DFT results

Calculations on monoclinic C22H18N2O2S4 (P2_1/c, #14) with LDA yield a volume per atom of 10 Å³/atom. In experiments on C22H18N2O2S4 (P21/c), the volume is 11.51 Å³/atom (298 K, diffraction). With MACE-MPA-0 (machine-learned potential), we obtain for PtRuNiSi3 (Pm) (remark: doubtful: it relaxed to a cell whose proportions differ from the given one's by over 8%) a volume per atom of 13 Å³/atom. With N12, we obtain for tetragonal CaZr2Pt3 (P4/mmm, #123) a volume per atom of 20 Å³/atom. With PET-MAD-S 1.6 (machine-learned potential), we obtain for monoclinic Cd4ZnSeTe4 (Cm, #8) a volume per atom of 32 Å³/atom. Calculations on Hf3AlAs (Cmcm) with r²SCAN yield a volume per atom of 21 Å³/atom. Calculations on tetragonal Zn2GeSiP4 (I-4, #82) with SevenNet-0 (machine-learned potential) yield a volume per atom of 20 Å³/atom. Calculations on Mo2IrCo2Pt3 (Pmm2) with PET-OMat-S (machine-learned potential) yield a volume per atom of 14 Å³/atom. With GGA-PBEsol, we obtain for monoclinic Rh4Ni3 (Cm, #8) (under an applied pressure of 7.5 GPa) a volume per atom of 12 Å³/atom. With PET-OMat-S (machine-learned potential), we obtain for orthorhombic Ba2IrCuAl4 (Amm2, #38) (-2.4% isotropic strain within the (100) plane) a volume per atom of 23 Å³/atom. Calculations on GeP2O6F2 (P-3) with SevenNet-0+D3(BJ) (machine-learned potential) yield a volume per atom of 13 Å³/atom. With r2SCAN+D3(BJ), we obtain for N (P42/mnm) (remark: doubtful) a volume per atom of 19 Å³/atom. With HSE, we obtain for monoclinic In2Ga2STe5 (Cm, #8) (+3% isotropic strain within the (100) plane) a volume per atom of 35 Å³/atom. Calculations on orthorhombic MgTi2O4 (Cmcm, #63) (-3% isotropic strain within the (001) plane) with r²SCAN yield a volume per atom of 9 Å³/atom. Calculations on monoclinic Rb2ScSbS4 (P2/m, #10) with SevenNet-0 (machine-learned potential) yield a volume per atom of 27 Å³/atom. Calculations on tetragonal Ag4TeS5 (I4/m, #87) with GGA-PBEsol yield a volume per atom of 18 Å³/atom. Calculations on cubic Ca6HfS8 (Fm-3m, #225) (uniaxial strain ε = +1.5% along [111]) with MACE-MPA-0 (machine-learned potential) yield a volume per atom of 25 Å³/atom. With GGA-PBEsol, we obtain for trigonal Y2Ni4In3 (P-3m1, #164) a volume per atom of 17 Å³/atom. Calculations on orthorhombic KNbS3 (Amm2, #38) with LDA yield a volume per atom of 22 Å³/atom. With PET-OMat-S (machine-learned potential), we obtain for hexagonal MgHCl (P6_3/mmc, #194) (+2.25% isotropic strain within the (11-20) plane) a volume per atom of 21 Å³/atom. Calculations on Re3MoO12 (Pmmm) with GGA-PBEsol yield a volume per atom of 13 Å³/atom. Calculations on orthorhombic Ir2Ni12CuAg (Cmmm, #65) with SevenNet-0 (machine-learned potential) yield a volume per atom of 12 Å³/atom. Calculations on HfSn4S4Se6 (P3m1) (-1% biaxial strain in the (0001) plane) with SevenNet-0+D3(BJ) (machine-learned potential) yield a volume per atom of 24 Å³/atom. Calculations on rhombohedral H4MnAs3NS6 (R3, #146) (+0.75% isotropic strain within the (0001) plane) with PET-OMat-S (machine-learned potential) yield a volume per atom of 19 Å³/atom. Experiment gives unstrained H4MnAs3NS6 (R3) a volume of 17.63 Å³/atom (93 K, diffraction). With GGA-PBEsol, we obtain for trigonal Ca2AsI (P3m1, #156) a volume per atom of 33 Å³/atom. In experiments on Ca2AsI (R-3m), the volume is 31.10 Å³/atom (diffraction).